Simulation summary

When Ge substituting for Sb (site 2 of 4) in In2Al3PSb4 (Imm2) (1 in 20) is calculated with hybrid DFT (HSE06), the calculated largest energy gap near the Fermi level is 0.733 eV and the calculated energy of the lowest unoccupied state relative to the highest occupied state is 0.000 eV. We ran DFT (PBEsol) on Ca₇Mg₂SN₅ (P1) (far pair) and found that its calculated largest energy gap near the Fermi level is 0.962 eV and its calculated energy of the lowest unoccupied state relative to the highest occupied state is 0.063 eV. We ran DFT (PBEsol) on a neutral vacant P site (VP) (site 2 of 8) in GaAl₇P₈ (gallium aluminum phosphide) (P3m1) (48-atom cell) (remark: doubtful: the moment doesn't fit the electron count, so bands are partly filled on this k-mesh) and found that its calculated largest energy gap near the Fermi level is 0.907 eV and its calculated energy of the lowest unoccupied state relative to the highest occupied state is 0.000 eV. We ran DFT (r2SCAN) on Cd on the Al site (CdAl) in In₃Ga₃Al₂N₈ (indium gallium aluminum nitride) (C222) (1 in 4) and found that its calculated largest energy gap near the Fermi level is 1.175 eV and its calculated energy of the lowest unoccupied state relative to the highest occupied state is 0.000 eV. We ran HSE06+D3(BJ) on rhombohedral yttrium oxychloride and found that its calculated largest energy gap near the Fermi level is 5.793 eV and its calculated energy of the lowest unoccupied state relative to the highest occupied state is 5.793 eV. We ran hybrid DFT (HSE06) on N on the O site (NO) in CdZn₃O₄ (cadmium zinc oxide) (P-43m) (1 in 16) and found that its calculated largest energy gap near the Fermi level is 1.549 eV, its calculated energy of the lowest unoccupied state relative to the highest occupied state is 1.549 eV, its net spin magnetization integrated over the cell is 1 Bohr magnetons and its max. atomic spin moment m_s is 0.502 Bohr magnetons. When CdZn3O4 (alloy, P63mc) is measured, the band gap is 2.46 eV (film, near-band-edge luminescence). When germanium nitride (Ge₃N₄) (I4₁/amd) is calculated with TPSS, the calculated largest energy gap near the Fermi level is 2.299 eV and the calculated energy of the lowest unoccupied state relative to the highest occupied state is 2.299 eV. When gallium vanadate (GaVO₄) (Cmcm) is calculated with DD-r²SCANH, the calculated largest energy gap near the Fermi level is 5.773 eV and the calculated energy of the lowest unoccupied state relative to the highest occupied state is 5.773 eV. When Bi substituting for Sn in IrSnSe (P21/c) (1 in 12) is calculated with hybrid DFT (HSE06), the calculated largest energy gap near the Fermi level is 0.687 eV and the calculated energy of the lowest unoccupied state relative to the highest occupied state is 0.000 eV. We ran DD-r²SCANH on SrBiNO₅ (P1) and found that its calculated largest energy gap near the Fermi level is 4.833 eV and its calculated energy of the lowest unoccupied state relative to the highest occupied state is 4.833 eV. When In₂Al₂PSb₃ (P-4m2) is calculated with DFT (PBEsol), the calculated largest energy gap near the Fermi level is 0.404 eV and the calculated energy of the lowest unoccupied state relative to the highest occupied state is 0.404 eV. We ran DFT (LDA) on a neutral vacant Al site (VAl) (site 6 of 6) in InAl₆Sb₇ (indium aluminum antimonide) (R3m) (42-atom cell) (remark: doubtful: the moment doesn't fit the electron count, so bands are partly filled on this k-mesh) and found that its calculated largest energy gap near the Fermi level is 0.386 eV and its calculated energy of the lowest unoccupied state relative to the highest occupied state is 0.000 eV.